Simulation summary

## olivine-type Cd2GeO4
GGA-PBE results
average volume per atom: 14.3 Å3/atom
measured: volume 13.54 Å³/atom (diffraction)

## chalcocyanite (CuSO4)
SCAN results
average volume per atom: 11.2 Å3/atom
measured: volume 11.36 Å³/atom (diffraction)

## CoPS3 (#12)
revPBE+D3 results
average volume per atom: 16.1 Å3/atom

## AlB2-type MnB2 (#191)
optB88-vdW results
average volume per atom: 7.7 Å3/atom
measured: volume 7.92 Å³/atom (diffraction)